{"compound": "MgBeSbN3", "space_group": "P21", "method": "HSE06 hybrid DFT", "calculated bandgap energy [eV]": 2.97}
{"compound": "MgCa2F6", "space_group": "P312, #149", "method": "HSE06 hybrid DFT", "calculated bandgap energy [eV]": 9.12}
{"compound": "YSiB3O8", "space_group": "P2_12_12_1, #19", "method": "HSE06 hybrid DFT", "calculated bandgap energy [eV]": 7.36}
{"compound": "MnCuTlS2", "space_group": "I-4m2, #119", "method": "HSE06 hybrid DFT", "calculated bandgap energy [eV]": 2.11}
{"compound": "NaCd(SCN)3", "space_group": "P63/m", "method": "DD-r²SCANH with spin-orbit coupling", "calculated bandgap energy [eV]": 6.78}
{"compound": "AgI", "space_group": "P6_3/mmc, #194", "experiment": "AgI (P63mc): band gap = 2.8 eV", "method": "HSE06 hybrid DFT", "calculated bandgap energy [eV]": 2.01}
{"compound": "Na2Li(NO3)3", "space_group": "Cc", "method": "r2SCAN meta-GGA", "calculated bandgap energy [eV]": 3.53}
{"compound": "Cu3KSe3", "space_group": "Pm-3n, #223", "method": "DFT (PBEsol)", "calculated bandgap energy [eV]": 0.00}